Simulation summary

Formula  Space group  System  Method  Volume [Å³ per atom]  experiment
C26H18Se2  No. 2  at 4 GPa  r2SCAN+D3(BJ)  8.7  C26H18Se2 (P-1) at ambient pressure: volume 11.06 Å³/atom (292 K, diffraction)
C16H11BrO  No. 14  at 2 GPa  r2SCAN+D3(BJ)  9.2  C16H11BrO (P21/c) at ambient pressure: volume 10.64 Å³/atom (153 K, diffraction)